With PBEsol, we obtain for CsSb (cesium monoantimonide) (P6$_3$/mmc) an atomic volume of 68.0 Å3/atom. Experiment gives CsSb (P212121) a volume of 46.16 Å³/atom (diffraction).
With r²SCAN, we obtain for Ag$_3$VO$_4$ (silver orthovanadate) (P$\bar{1}$) an atomic volume of 14.5 Å3/atom. Experimentally, Ag3VO4 (C2/c) has a volume of 14.58 Å³/atom (100 K, diffraction).
Calculations on KI (Pm-3m) (+2.4% biaxial strain in the (110) plane) with PET-OMAD-S+D3(BJ) (machine-learned potential) yield an atomic volume of 35.7 Å3/atom. When unstrained KI (Fm-3m) is measured, the volume is 44.09 Å³/atom (diffraction).
Calculations on Cu2GaAlS4 (I-4) with PBE yield a formation energy per atom of -0.70 eV atom⁻¹.
Calculations on half-Heusler MgAuSn (pressure: 3 GPa) with PBE yield a theoretical energy band gap of 0.00 eV.
With SCAN, we obtain for ordered Si$_{0.5}$Ge$_{0.25}$Sn$_{0.25}$ (Pmma) (+0.8% [100] uniaxial strain) a theoretical energy band gap of 0.00 eV.
Calculations on wurtzite gallium nitride with PBE yield a theoretical energy band gap of 1.96 eV. As measured, GaN (P63mc) has a band gap of 3.44 eV (hexagonal, 298 K).
Calculations on GaAlO$_3$ (R32) (+1.2% [0001] uniaxial strain) with PBE yield a lattice parameter a of 4.929 Å, a lattice constant c of 13.53 Å, a theoretical density of 5.064 g cm⁻³, a mean nearest-neighbour distance of 1.917 Å, a shortest Al–X distance (X in the first shell) of 1.891 Å and a first-shell Al bond distance (max.) of 2.006 Å.
Calculations on CuW (P4/mmm) with LDA yield a N(E) within ~0.2 eV of E$_F$ of 0.719 states/eV per atom and a mean Fermi velocity ⟨v$_F$⟩ of 5.469 10⁵ m/s.
Calculations on Ta$_6$Co$_7$ (R$\bar{3}$m) with MACE-MPA-0 (machine-learned potential) yield an atomic volume of 13.8 Å3/atom.
With GW (G₀W₀@PBE), we obtain for zinc-blende ZnS (F-43m) (at 6 GPa) a theoretical energy band gap of 3.45 eV. Measurements on ZnS (β, zincblende, F-43m) at ambient pressure find a band gap of 3.84 eV.
With HSE06@PBE, we obtain for hexagonal lanthanum oxysulfide (+2.4% biaxial strain in (10$\bar{1}$0), no Poisson relaxation) a theoretical smallest direct gap of 4.623 eV.
With EAM (force field), we obtain for Ti$_3$TaAl$_8$ (Imm2) an atomic volume of 17.1 Å3/atom.
With r²SCAN, we obtain for Zr2Rh (I4/mcm) (-1.5% biaxial strain in the (001) plane) a lattice strain Δd/d$_0$ of the (001) planes of 1.632 %.
With HSE06@PBE, we obtain for KCaCO3F (P-6m2) (-2% biaxial strain in the (0001) plane) a theoretical smallest direct gap of 6.230 eV.
Calculations on SnMoS3Se (P3m1) with PBE yield a N(E) within ~0.2 eV of E$_F$ of 0.292 states/eV per atom.
With PET-OMat-S (machine-learned potential), we obtain for InGa$_2$SbAs$_2$ (P3m1) (remark: without LO-TO splitting) a maximum zone-center phonon frequency (no LO-TO splitting) of 236 cm-1.
Calculations on zinc-blende InSb (F-43m) (at 2 GPa) with B3LYP (remark: doubtful: the run may have ended in a false, metastable or unconverged electronic or spin state) yield a theoretical energy band gap of 0.00 eV. Experiment gives InSb (sphalerite, F-43m) at ambient pressure a band gap of 0.18 eV (at Γ).
Calculations on CuAu-ordered GaP$_{0.5}$As$_{0.5}$ with PBEsol yield an atomic volume of 21.3 Å3/atom.
With PBE, we obtain for TiSeN$_2$S (I$\bar{4}$m2) (keeping the HfSeN$_2$S lattice) a N(E) within ~0.2 eV of E$_F$ of 0.735 states/eV per atom.
Calculations on Ti (titanium) (Im$\bar{3}$m) with WC yield an atomic volume of 16.5 Å3/atom. As measured, it has a volume of 17.68 Å³/atom (298 K, diffraction).
With LDA, we obtain for Ru4Ir3 (P3m1) a N(E) within ~0.4 eV of E$_F$ of 0.876 states/eV per atom.
With PBE, we obtain for PtSi (platinum silicide) (P2$_1$3) an atomic volume of 15.2 Å3/atom. When PtSi (Pnma) is measured, the volume is 14.95 Å³/atom (diffraction).
With PBE+U, we obtain for CaV$_2$F$_8$ (I4/mmm) a magnetization M of 0.36 μB per atom.